crystal	symmetry	system	measured	functional	volume per atom [Å³/atom]
triclinic Hg3Sb2Cl2	P-1, triclinic	-	-	rVV10	34
cubic InCuIrHf	F-43m, cubic	-	-	DFT (LDA)	16
tetragonal AlFe3V2	P4/mmm, tetragonal	-	-	DFT (PBEsol)	11
cubic PdFe3P	Pm-3m, cubic	-	-	DFT (PBEsol)	14
dolomite-type MgSrC2O6	-	biaxially strained by -1% in the (0001) plane	-	r2SCAN+D3(BJ)	11
Mo3Pb	Pm-3n	-	-	DFT (r2SCAN)	17
orthorhombic Al2Ga2As3Sb	Cmm2, orthorhombic	[010] axis strained uniaxially by +2%	-	MACE-MPA-0 (machine-learned potential)	25
orthorhombic ScSeF	Cmcm, orthorhombic	-	-	DFT (PBEsol)	18
Fr4SeS5	Cm	-	-	DFT (PBEsol)	35
orthorhombic ZnNiRhCa2	Imm2, orthorhombic	external pressure of 3 GPa	-	PET-OMat-S (machine-learned potential)	19
rhombohedral La2O3 (lanthanum oxide)	R-3, rhombohedral	-	La2O3 (Ia-3): volume = 18.62 Å³/atom (diffraction)	DFT (PBEsol)	18
tetragonal NbTl2CsSe4	I-42m, tetragonal	-	-	AM05	34